DFT-PBEsol run on Sc2GaN3 in No. 139, (110) face, t_film = 6.6 Å finished: ionisation energy = 3.9 eV
r2SCAN+D3(BJ)-ATM run on YLuCl6 in No. 5, nanosheet, 2-layer finished: ionisation energy = 8.6 eV
PBE0@PBE run on tetragonal hafnium dioxide, (100) face, t_film = 3.6 Å finished: ionisation energy = 7.6 eV
DFT (LDA) run on rutile GeO2 in P42/mnm, (001) surface, 7.2 Å film finished: ionisation energy = 7.0 eV
DFT-PBEsol run on Al2NP in No. 160, (11-20) face, t_film = 8.6 Å finished: ionisation energy = 5.0 eV
DFT-HSE06 run on alpha-GeSe in Pnma, sheet, 1 layer finished: ionisation energy = 4.8 eV [experiment: GeSe (orthorhombic (GeS-type, Pnma)): ionisation energy 5.47 eV (photoemission)]
DFT (LDA) run on bismuth(III) telluride in No. 166, nanosheet, 1L finished: ionisation energy = 5.6 eV [experiment: Bi2Te3 (R-3m): ionisation energy 5.3 eV (photoemission threshold)]
DFT-PBE run on LiSbSe2, nanosheet finished: ionisation energy = 4.5 eV
DFT-HSE06 run on mercuric selenide, film with its surfaces parallel to the (110) planes, t ≈ 9 Å, outermost Se atoms replaced with S finished: ionisation energy = 6.0 eV
DFT-HSE06 run on Ga2Al3As5 in No. 8, (11-20) face, t_film = 6.0 Å finished: ionisation energy = 5.7 eV
HSE06+D4 run on Hg4ZnS5 in No. 160, (11-20) face, t_film = 4.2 Å finished: ionisation energy = 6.3 eV
PBE0@PBE run on gold monobromide in No. 138, nanosheet, 2-layer finished: ionisation energy = 6.2 eV
DFT-PBE run on diamond (carbon), (110) face, 6.3 Å layer with hydrogen surface passivation finished: ionisation energy = 3.3 eV
DFT-HSE06 run on GST124 in No. 160, nanosheet, 1L (remark: doubtful) finished: ionisation energy = 4.8 eV
DFT-PBEsol run on AlBN2 in No. 156, (11-20) face, t_film = 7.1 Å finished: ionisation energy = 5.0 eV
PBEsol+D3(BJ) run on magnesia in No. 225, (110) face, t_film = 10.5 Å finished: ionisation energy = 4.4 eV [experiment: MgO (Fm-3m): ionisation energy 6.7 eV (MIES)]